Calculated properties

GFN1-xTB (tight binding) predicts that rhombohedral Co3 Pd1 Si4 (R3, no. 146) has a bulk modulus of 163 GPa. PET-MAD-S 1.6 (machine-learned potential) predicts that tetragonal Ge2 Ir1 Ni1 Pd2 (P-4m2, no. 115) (under uniaxial strain of -1.6% in the [001] direction) has a V/N of 14 A^3/atom. PBE gives rhombohedral NaInO$_2$ (sodium indate) (R-3m, no. 166) (under uniaxial strain of +2% in the [11-20] direction) a conduction-band effective mass of 0.27 m₀. r2SCAN predicts that h-tungsten trioxide (P6/mmm, no. 191) (at 8 GPa) has a V/N of 14 A^3/atom. In experiments on WO3 (P6/mmm) at ambient pressure, the volume is 14.99 Å³/atom (diffraction). optB88-vdW gives CaF2-type cobalt disilicide a bulk modulus of 164 GPa. Measurements on CoSi2 (Fm-3m) find a bulk modulus of 158 GPa (298 K, 660 Å film on Si(100), from fitted C11 and C12, Brillouin scattering). AM05 gives rhombohedral Si3 Sn1 (R3m, no. 160) a V/N of 24 A^3/atom. LDA (VWN) gives rhombohedral In2 Se1 Te1 (R3m, no. 160) ((0001) plane strained biaxially by -4.5%) a calculated smallest direct gap of 0.428 eV. r2SCAN gives tetragonal Cs3 Nb1 O8 (I-42m, no. 121) (remark: doubtful: it includes the strain energy of another functional's geometry) a formation energy of -1.5 eV atom⁻¹. PET-MAD-S 1.6 (machine-learned potential) predicts that orthorhombic La3 Nb1 O7 (Cmcm, no. 63) (under uniaxial strain of -1.2% in the [100] direction) has a total energy per atom referenced to zero strain of 1.064 meV/atom and a σ (uniaxial, tension positive) of -1.880 GPa. PBE gives LuPrSn6 (P4/mmm) a V/N of 26 A^3/atom. PET-OMat-S (machine-learned potential) gives Fe3Co5 (Pmm2) (+0.8% biaxial strain in the (010) plane) a V/N of 10 A^3/atom. r2SCAN gives cubic Ag2 Au1 Mg1 (Fm-3m, no. 225) a theoretical density of 10.39 g/cc, an average nearest-neighbor distance ⟨d$_{NN}$⟩ of 2.831 Å, an a-axis length of 6.537 Å and a mean distance d$_{avg}$ of the 8 nearest atoms from the Au site of 2.831 Å. PBE gives zincblende SnGe (at 3 GPa) a V/N of 28 A^3/atom. PBE+D3 gives rhombohedral Bi1 Sb7 Te12 (R3m, no. 160) ((0001) plane strained biaxially by -1%) a V/N of 33 A^3/atom. PBEsol gives rhombohedral Al1 N5 Sc2 Y2 (R3m, no. 160) a V/N of 12 A^3/atom. PBEsol gives Li2CdSn (P-6m2) a formation energy of 0.0 eV atom⁻¹. PET-OMat-S (machine-learned potential) predicts that NbTiSi4 (C2/m) (-0.75% biaxial strain in the (001) plane) has a V/N of 15 A^3/atom. PBE+D3(BJ) gives orthorhombic In3 P2 Sb1 (Imm2, no. 44) a bulk modulus of 55 GPa. PBE+U gives monoclinic Cr1 Cs3 Li1 O4 (C2/c, no. 15) a formation energy of -1.7 eV atom⁻¹. rev-vdW-DF2 predicts that Sr2ZnWO6 (Fm-3m) (at 8 GPa) has a V/N of 12 A^3/atom. Measurements on Sr2ZnWO6 (Fm-3m) at ambient pressure find a volume of 12.59 Å³/atom (diffraction). PW91 predicts that a sheet of In4TeS3 (+1% biaxial strain in its plane) (remark: doubtful) has an electron affinity (EA) of 4.0 eV. SevenNet-0 (machine-learned potential) gives Mg2RuO4 (Cmce) a V/N of 11 A^3/atom. PBE+rVV10L gives trigonal Si2 Sn1 (P3m1, no. 156) a mean density of states in a window of roughly ±0.4 eV centred on E$_F$ of 0.150 states/eV per atom. PBEsol gives rhombohedral Al1 N4 Y3 (R-3m, no. 166) a calculated E$_g$ of 0.3 eV.